With LDA, we obtain for rhombohedral ordered In0.125Ga0.375Al0.5Sb (space group R3m) a V/N of 28.8 A^3/atom.
Calculations on tetragonal Fe1 Ge3 La1 (space group I4mm) with HSE06 yield a V/N of 18.5 A^3/atom. Measurements on it find a volume of 19.01 Å³/atom (295 K, diffraction).